GGA-PBEsol gives layered LiRhO2 (R-3m, no. 166) a total (electronic + ionic) dielectric constant of 22.9.
GGA-PBE predicts that diamond-cubic Ge (Fd-3m) (at 1.5 GPa) has an average DOS within approximately ±0.2 eV of the Fermi level of 0.018 states/eV per atom.
DFT-LDA predicts that MgAgAs-type LuNiSb has a calculated smallest direct gap of 1.302 eV.
GW (G0W0 from PBE) predicts that trigonal In2AlAs3 (P3m1, no. 156) has a calculated energy gap of 0.81 eV.
bond-order (force field) predicts that sphalerite-type cadmium selenide (uniaxial strain ∥ [001]: -0.8%) has a mean atomic volume of 27.5 Å3/atom. Measurements on unstrained CdSe (P63mc) find a volume of 28.05 Å³/atom (diffraction).
GGA-PBEsol gives cubic titanium carbide an intrinsic resistivity at 300 K of 12.4 μΩ-cm. Experiment gives it a resistivity of 50 μΩ cm (293 K).
GGA-PBEsol gives cubic rhenium (Fm-3m, no. 225) a mean atomic volume of 14.6 Å3/atom. Experiment gives Re (P63/mmc) a volume of 14.71 Å³/atom (diffraction).
GGA-PBEsol predicts that AlGaP2 (R3m) has a B0 of 86 GPa.
r²SCAN gives hexagonal ordered Ti0.5Zr0.5N (P-6m2, no. 187) (with the lattice vectors of HfZrN2) (remark: doubtful) an average electron speed at the Fermi level of 3.745 10⁵ m/s.
MACE-MPA-0 (machine-learned potential) predicts that 1T-LiTiSe2 (P-3m1) has a mean atomic volume of 18.6 Å3/atom.
GGA-PBEsol predicts that tetragonal ScPbS2 (P4/mmm, no. 123) has an average DOS within approximately ±0.4 eV of the Fermi level of 0.520 states/eV per atom, an arithmetic mean of the Voigt and Reuss shear moduli of 31.70 GPa, a Hill-averaged Young's modulus of 83.33 GPa, a highest Γ-point phonon frequency of the simulation cell of 239.8 1/cm, a mixing enthalpy with respect to Fm-3m ScS and Fm-3m PbS of 264.4 meV/atom and a Voigt-Reuss-Hill Poisson ratio ν_VRH of 0.315.
GGA-PBEsol predicts that rhombohedral magnesium germanium nitride (R3m, no. 160) has a mean atomic volume of 12.0 Å3/atom.
PET-MAD-S 1.6 (machine-learned potential) predicts that antifluorite lithium telluride (Fm-3m, no. 225) has a mean atomic volume of 22.8 Å3/atom. In the lab, Li2Te (Fm-3m) shows a volume of 22.93 Å³/atom (diffraction).
GGA-PBEsol gives tetragonal YPd2Si2 (I4/mmm, no. 139) an average DOS within approximately ±0.2 eV of the Fermi level of 0.498 states/eV per atom, an intraband plasma frequency ωp (isotropic average) of 5.428 eV, an ωp (basal plane) of 4.620 eV, a free-carrier plasma energy in the c direction of 6.759 eV, a direction-averaged ρλ of 11.03 10⁻¹⁶ Ω m² and a bulk resistivity × MFP, basal plane of 14.42 10⁻¹⁶ Ω m².
GGA-PBEsol predicts that cubic Mg4Ag3AuSb4 (P-43m, no. 215) has a longitudinal acoustic velocity (polycrystalline average) of 3.825 km s⁻¹, a transverse sound velocity vt of the polycrystalline aggregate of 1.803 km s⁻¹ and a Debye temperature ΘD from the average sound velocity of 213.9 K.
r²SCAN predicts that cubic CuAl (Pm-3m, no. 221) has a mean atomic volume of 12.9 Å3/atom. As measured, CuAl (C2/m) has a volume of 14.03 Å³/atom (diffraction).